GdYbLi2F8 in I-4 by r²SCAN (remark: 4f moments left out) => magnetization M 0.58 μB per atom
PtNi15 in P-6m2 by SevenNet-l3i5 (machine-learned potential) (remark: without LO-TO splitting) => top zone-centre optical mode 294 1/cm
ZnCd3STe3 in R3m by PBEsol (remark: doubtful: the gap is so narrow that the bands may be inverted) => me* 0.06 m_0
CaS2 in P-3m1 by OFR2 (remark: doubtful: it includes the strain energy of another functional's geometry) => relative energy vs. the Pna21 polymorph 703.1 meV atom⁻¹
Mg2GeSn3O6 in Cm by HSE06 (remark: doubtful) => me* 0.52 m_0
GeH2ClI in Pna21 by HSE06+D3 => calculated minimum direct band gap 4.707 eV
Ni2Co6Fe in Immm by r²SCAN (remark: doubtful: two programs disagree under PBEsol) => magnetization M 1.68 μB per atom
AuCs5O2Te in P4/mmm by r²SCAN (remark: doubtful) => me* 1.03 m_0
Pd3FeB4 in Pmm2 by MACE-MPA-0 (machine-learned potential) (remark: without LO-TO splitting) => top zone-centre optical mode 657 1/cm
UCo2Ni2In in Pm by LDA => near-Fermi-level density of states (DOS, window half-width ≈ 0.4 eV) 1.256 states/eV per atom
ZnTe in R3m by HSE06 => Debye temperature from elastic constants 225.0 K; vs measured: ZnTe (F-43m): Debye temperature 222 K
Tl2AsBi in I-42d, (110) in-plane biaxial strain of -2.4% by PBEsol => cell volume per atom 34.1 Å^3/atom
RhSc2Lu4O12 in P1 by PBEsol+DMFT => maximum dynamically screened moment of a d shell in the paramagnetic state 1.898 μ_B, largest instantaneous d-electron local moment 2.319 μ_B
PtSnS3Te in P3m1 by LDA => cell volume per atom 21.2 Å^3/atom
Mn2NdBaO5 in P4/mmm by r²SCAN => formation enthalpy -2.82 eV atom⁻¹
SbAl3N4 in Cm by PET-OMat-S (machine-learned potential) => B0 68 GPa
Au2Ca4O in P21/m by r²SCAN => near-Fermi-level density of states (DOS, window half-width ≈ 0.4 eV) 0.427 states/eV per atom
PtAgTlF6 in P312 by WC (remark: doubtful: it includes the strain energy of another functional's geometry) => formation enthalpy -1.39 eV atom⁻¹
Si3Sn in Fm-3m by PBEsol => cell volume per atom 17.6 Å^3/atom
C16H8F6O6S2 in P-1, at 3 GPa by HSE06+D3 => distance from hydrogen to the furthest atom in its first coordination sphere 1.078 angstrom, volume strain εV -13.65 %
double perovskite PtNiLa2O6, spin polarization neglected by r²SCAN => lattice parameter a 5.596 angstrom, cell length b 5.658 angstrom, lattice parameter c 9.573 angstrom, calculated density 8.474 g/cm³, mean nearest-neighbour (NN) spacing 2.074 angstrom; vs measured: PtNiLa2O6 (P21/c): a = 5.574, b = 5.63 Å (X-ray powder Rietveld, on the paper's own axes)
TaP in I41md by r²SCAN (remark: doubtful: two programs disagree under PBEsol) => Im(ñ) at 589 nm 2.281
SnPdPtMn in F-43m, at p = 4 GPa by r²SCAN => near-Fermi-level density of states (DOS, window half-width ≈ 0.2 eV) 0.368 states/eV per atom, Fermi-surface average of vF 8.329 10⁵ m/s, spin polarization near the Fermi level -9.53 %, maximum site-projected spin moment 4.067 μ_B
Sn8CoNi in C222, cell parameters taken from NiAuSn8 by r²SCAN => near-Fermi-level density of states (DOS, window half-width ≈ 0.2 eV) 0.475 states/eV per atom
Mo4N3 in C2/m by PBEsol => B0 346 GPa
VZr2HfN4 in Cm, -1.5% [100] uniaxial strain by HSE06 => magnetization M 0.00 μB per atom
CoBa2PO6 in Fm-3m, ferromagnetically ordered by LDA => magnetization M 0.40 μB per atom
PtRu7 in Fmm2 by GFN1-xTB (tight binding) => min. optical phonon freq. at Γ (imag. as negative) 55.85 1/cm
Pd8Hf in I4/mmm by MACE-MPA-0 (machine-learned potential) => min. optical phonon freq. at Γ (imag. as negative) 98.51 1/cm
MnSi in P213, on the lattice of WSi by WC => magnetization M 1.01 μB per atom; vs measured: unstrained MnSi (phase not stated): saturation moment per atom 0.2 μB (spontaneous moment from magnetization)
GeI3 in R-3, (10-10) in-plane biaxial strain of +1.5% by PBEsol+D3 => cell volume per atom 39.6 Å^3/atom
Li2Ga2O3Te in C2 by LDA => directionally averaged hole effective mass (harmonic mean) 1.394 m_0